Simulation summary

At the PET-OMAD-S (machine-learned potential) level, AuSn8Sb [C222] shows a volume of 26.6 Å³/atom. At the GLLB-SC level, Ga3PAs2 [Cc] (+0.75% biaxial strain in the (010) plane) shows a calculated band gap of 1.45 eV. According to Stillinger-Weber (force field), Cd4ZnSe4Te [R3m] (+2% uniaxial strain along [0001], other dimensions held) has an energy relative to the unstrained cell of 3.084 meV/atom and a uniaxial stress, positive in tension of 1.777 GPa. According to LDA, HZO (HfZrO4) [P-4m2] has an electron effective mass of 0.77 m_e. According to PBEsol, BiRuAl2O6 [R3] (at 5 GPa) has a lattice constant a of 5.158 Å, a lattice constant c of 13.24 Å, a density of 7.512 g/cm³, a mean distance to the nearest neighbour of 1.924 Å and a mean distance from the Al site to its 6 nearest neighbours of 1.922 Å. At the GFN1-xTB (tight binding) level, WMoSe4 [C2/m] (-4.5% uniaxial strain along [010]) shows a calculated smallest direct gap of 1.296 eV. When unstrained WMoSe4 (alloy, P63/mmc) is measured, the smallest direct gap is 1.6 eV (80 K, reflectance). At the PBEsol level, WSi2 [P6/mmm] (remark: doubtful: it includes the strain energy of another functional's geometry) shows a formation energy of 0.25 eV/atom. Experiment gives WSi2 (I4/mmm) a formation enthalpy of -91.8 kJ/mol. At the r2SCAN level, Tl2NiC2O6 [R-3] shows a largest spin moment on one atom of 1.720 μB. At the PBEsol level, Fe2Sn [Cmmm] shows a density of states within about 0.4 eV of the Fermi level of 1.046 states/eV per atom and a largest spin moment on one atom of 1.750 μB. According to r2SCAN, ZrPt3S4Se4 [P2/m] (remark: doubtful: the gap is so narrow that the bands may be inverted) has an electron effective mass of 0.33 m_e. According to PBEsol, C [Fd-3m] (+2% biaxial strain in the (001) plane, other dimensions held) (remark: without LO-TO splitting) has a highest zone-center phonon of 1265 cm-1. In experiments on unstrained C (diamond, Fd-3m), the highest zone-centre phonon is 1332 cm⁻¹ (single crystal, Raman). At the PBE0@PBE level, cadmium fluoride (CdF2) [P4_2/mnm] (-2.4% biaxial strain in the (001) plane) shows a calculated band gap of 5.65 eV. Experimentally, unstrained CdF2 (Fm-3m) has a band gap of 8.0 eV (approximate).